Calculated properties

hexagonal Hf5Cd (space group P-62m) | PBEsol | volume: 21.2 Å³/atom
orthorhombic VHfAsP (space group Imm2) | PET-OMat-S (machine-learned potential) | volume: 16.7 Å³/atom
Sn6O (space group P-31c) | rev-vdW-DF2 | volume: 24.0 Å³/atom
CdMgO2 (space group P3m1) | MACE-MPA-0+D3(BJ) (machine-learned potential) | volume: 14.1 Å³/atom
rhombohedral Ga7N4P3 (space group R3m), +2% uniaxial strain along [0001] | PET-OMAD-S (machine-learned potential) | volume: 14.9 Å³/atom
monoclinic SnMgO2 (space group Pm) | PBE | volume: 17.1 Å³/atom
trigonal GeBi4Te7 (space group P-3m1), -2.25% uniaxial strain along [1-100] | rVV10 | volume: 34.5 Å³/atom
rhombohedral ZrMnO3 (space group R-3), +0.8% uniaxial strain along [1-100] | PBEsol | volume: 12.0 Å³/atom
orthorhombic Ni5Pt3CoFe3 (space group Pmm2), -0.75% biaxial strain in the (001) plane | SevenNet-l3i5 (machine-learned potential) | volume: 12.4 Å³/atom
monoclinic AlInPSb (space group Pm) | LDA | volume: 26.5 Å³/atom
monoclinic ordered Ta1.5Nb0.5Se5 (space group Pm) | PBEsol | volume: 27.5 Å³/atom
orthorhombic NbZr2HfO8 (space group Pmm2) | PBE | volume: 11.3 Å³/atom
hexagonal GaInO3 (space group P63/mmc), -0.8% biaxial strain in the (0001) plane | r²SCAN | volume: 11.4 Å³/atom; vs observed: unstrained GaInO3 (P63/mmc): volume = 11.42 Å³/atom (diffraction)
orthorhombic PbZnCu2S4 (space group Pmn21) | PET-OMAD-S (machine-learned potential) | volume: 20.1 Å³/atom
rhombohedral Nb2Ti5C3N4 (space group R3m), at 4 GPa | GFN1-xTB (tight binding) | volume: 8.7 Å³/atom
B2 TiNi | EAM (force field) | volume: 14.1 Å³/atom; vs observed: TiNi (P21/m): volume = 13.68 Å³/atom (diffraction)
orthorhombic ordered Cd0.5Zn0.5Se (space group Pmc21) | Stillinger-Weber (force field) | volume: 25.1 Å³/atom
orthorhombic tridymite (SiO2) (space group C2221) | PBE+D3(BJ) | volume: 13.4 Å³/atom; vs observed: volume = 15.08 Å³/atom (diffraction)
LiAu2 (space group P-3m1) | optB88-vdW | volume: 16.5 Å³/atom
mikasaite (Fe2S3O12), +2% biaxial strain in the (0001) plane | PBEsol | volume: 13.3 Å³/atom; vs observed: unstrained Fe2S3O12 (R-3): volume = 12.75 Å³/atom (diffraction)
tetragonal ordered In0.5Ga0.5Te (space group I4/mcm) | PBEsol | volume: 28.5 Å³/atom
rhombohedral Zn4PbSeTe4 (space group R3m) | MACE-MPA-0 (machine-learned potential) | volume: 31.4 Å³/atom
beta-Si3N4, +1% biaxial strain in the (0001) plane | CHGNet 0.3.0 (machine-learned potential) | volume: 10.8 Å³/atom; vs observed: unstrained Si3N4 (P63/m): volume = 10.40 Å³/atom (295 K, diffraction)
B2 AlRu (space group Pm-3m) | PBE | volume: 13.5 Å³/atom; vs observed: volume = 13.39 Å³/atom (diffraction)